DFT results

KYIn<sub>2</sub>Cl<sub>6</sub> in #146, neutral Cl vacancy (site 1 of 2), 30-atom host supercell by r²SCAN -> net magnetic moment of the simulation cell (spin only) 1 Bohr magnetons, largest atomic spin magnetic moment 0.146 Bohr magnetons
NiYb (010) surface in #62, d<sub>slab</sub> = 11.7 Å by PET-OMat-S (machine-learned potential) -> surface energy γ 1.30 J/m²
PbBiVO<sub>5</sub> in #2 by HSE06 -> cell length a 6.124 angstrom, lattice parameter b 7.186 angstrom, c lattice constant 7.204 angstrom [observed: a = 5.609, b = 7.111, c = 7.298 Å (298 K, X-ray and neutron diffraction, on the paper's own axes)]
PdIn (001) surface in #198, d<sub>slab</sub> = 10.4 Å by TM (remark: doubtful: it includes the strain energy of another functional's geometry) -> surface energy γ 1.28 J/m²